Calculated properties

## Sc3Te2S2 (space group C2/m), neutral S vacancy
r²SCAN results
total magnetic moment difference (cell with one vacancy minus perfect cell): 0.00 Bohr magnetons

## La1 Pt1 Zr1 (space group Pnma), (101) face
r²SCAN results
workfunction: 2.8 eV

## Hf4TiN5 (space group R-3m), interstitial As
r²SCAN results
effective volume of one added arsenic atom: 29.3 Å3
change in the cell's net magnetic moment due to a single arsenic interstitial: 0.00 Bohr magnetons

## Cd2 Hg1 S3 (space group Cc)
DD-r2SCANH with spin-orbit coupling results
calculated bandgap: 1.8 eV

## Nb1 Ta1 W1 (space group Fmm2)
GGA-PBEsol results
elastic shear modulus: 64 GPa
E: 175 GPa
experiment: Nb1 Ta1 W1 (bcc, Im-3m): Young's modulus 316.7 GPa (film, nanoindentation)

## Cd2 In1 Na1 Te4 (space group I-42m)
r2SCAN+rVV10, harmonic results
softest optical mode frequency at the Γ point (r2SCAN, negative for an unstable mode): 30 cm^-1
r2SCAN wavenumber of the highest optical mode at Γ excluding the non-analytical term: 189 cm^-1
minimum r2SCAN phonon frequency at cell-doubling zone-boundary points (negative if imaginary): 23 cm^-1
frequency of the most unstable phonon mode from r2SCAN (negative, or 0 if all modes are stable): 0 cm^-1
maximum phonon frequency (r2SCAN): 198 cm^-1
mean phonon wavenumber at the r²SCAN level: 107 cm^-1

## Au1 Br1 O3 Se1 (space group P-1)
HSE06 with spin-orbit coupling results
bandgap calculated using HSE06 with SOC: 2.17 eV
VBM spin splitting (HSE06): 0.000 meV
HSE06 linear spin-splitting constant α_VBM: 0.00 eV Å
relative weight of the Rashba component in the HSE06 valence-band-edge spin texture: 0.00 %
HSE06 spin splitting at the conduction band minimum: 0.000 meV
CBM k-linear spin-splitting strength (HSE06+SOC): 0.00 eV Å

## Cu3 La2 Pd4 (space group C2/m)
r²SCAN results
formation energy: -0.5 eV atom⁻¹

## La4 N4 O1 Sr1 (space group I4/m)
r²SCAN results
volumetric mass density: 6.43 g/cm3
decomposition energy ΔEd (compound minus competing phases): 21 meV per atom
cohesive energy (E_coh): 5.75 eV atom⁻¹

## Nd1 O1 P1 Zn1 (space group R-3m)
r²SCAN results
remark: 4f moments left out
magnetic moment: 0.0 μ_B/atom
experiment: saturation moment per atom 0.42 μB (trigonal rhombohedral bilayer triangular lattice, single crystal, in a saturating field, magnetization)

## C1 V3 (space group Cmcm)
r2SCAN, with faces that a learned potential relaxed and DFT didn't results
E_form of a 5 nm particle from MLFF-relaxed slabs not re-relaxed in DFT: -0.131 eV atom⁻¹

## Ac1 B6 (space group Pm-3m)
r²SCAN results
calculated bandgap: 0.0 eV

## O12 Tm4 Zr3 (space group P-1)
r2SCAN+rVV10 results
volumetric mass density: 7.88 g/cm3
decomposition energy ΔEd (compound minus competing phases): -31 meV per atom

## Mn2 O7 Sm2 (space group Fd-3m), (211) face
r²SCAN results
remark: with the H2O split
H2O adsorption energy at a metal or metalloid cation site: -3.78 eV
E_ads(H2O) − E_ads(NH3) on a metal or metalloid ion: -2.18 eV

## wolframite InTaO4 (space group P2/c)
r²SCAN results
bulk elastic modulus: 190 GPa
experiment: bulk modulus 179 GPa (wolframite)

## Al1 Ca2 Rh3 (space group R-3m)
r²SCAN results
bulk elastic modulus: 115 GPa

## Sc2Pt3Si5 (space group Cmc21), (010) surface
RPBE results
RPBE adsorption energy of C: 2.31 eV

## Al1 C2 Cr3 (space group P6_3/mmc), (10-10) face
r²SCAN results
remark: on (10−10), next to Cr
Ea(H2* dissociation, r2SCAN): 0.09 eV
ETS(H2 dissociation, r²SCAN): -0.16 eV

## B2 Fe1 (space group Pnma), (100) face
the study of adsorption in HSE06 (starting from r2SCAN's structures) results
E_ads(O) from HSE06: -0.48 eV
E_ads(S) from HSE06: -1.89 eV
difference in adsorption energies (O minus S) at the HSE06 level: 1.40 eV

## β-Ag2Se, no spin
r2SCAN+rVV10 results
volumetric mass density: 8.30 g/cm3
cohesive energy (E_coh): 3.12 eV atom⁻¹
Fermi-level density of states: 0.018 per eV per atom
experiment: Ag2Se (P212121): density 8.19 g/cm³, cohesive energy 2.91 eV per atom (heats of formation)

## Ge3 Ni1 Pr1 (space group Cmmm), (131) face
r²SCAN results
molecular CH4 adsorption energy (DFT, r2SCAN): -0.21 eV

## Mg3WO6 (space group P21/c)
r²SCAN results
bulk elastic modulus: 155 GPa

## Co7 Ni2 (space group P-31m)
GGA-PBEsol results
magnetic moment: 1.4 μ_B/atom

## Sm3TmO6 (space group R-3), (21-34) surface
HSE06, as a correction to r2SCAN results
remark: about 0.3 eV less on a face of like energy; 4f levels left out
depth of the HSE06 conduction band minimum below the vacuum level: 0.23 eV
ionization energy of the lowest-energy surface (HSE06): 5.84 eV

## ordered Ge0.5Si0.5O2 (space group I-4), (100) face
the study of adsorption in HSE06 (starting from r2SCAN's structures) results
E_ads of CO (HSE06): -0.13 eV

## MoAl31Bi16Sb16 (space group C2)
r2SCAN+rVV10 results
calculated bandgap: 0.2 eV

## Cu3 Fe1 P12 Si8 (space group P1)
HSE results
calculated bandgap: 1.0 eV

## Mg26 Pb1 Se27 (space group Fm-3m)
r2SCANh results
calculated bandgap: 3.0 eV

## Ga1 Si1 Sr2 (space group Amm2), (001) face
the study of adsorption in the RPA (on RPBE's orbitals and structures) results
energy of on-top CO relative to the most favourable alternative site in the random-phase approximation: 0.47 eV

## α-Sn, no spin
r2SCAN+rVV10 results
volume: 35 Å^3/atom
experiment: Sn (Fd-3m): volume 34.19 Å³/atom (diffraction)

## Be2 Pt3 (space group P-3m1), (0001) face
the study of adsorption in HSE06+D4 (starting from r2SCAN's structures) results
HSE06+D4 adsorption energy of hydrogen: -0.56 eV
CO adsorption energy (HSE06+D4): -1.68 eV
HSE06+D4 adsorption energy difference ΔE_H* − ΔE_CO*: 1.12 eV

## As32 Be8 Cd7 Mg1 Si16 (space group I-4), (100) face
r²SCAN results
γ_surf: 0.8 J/m²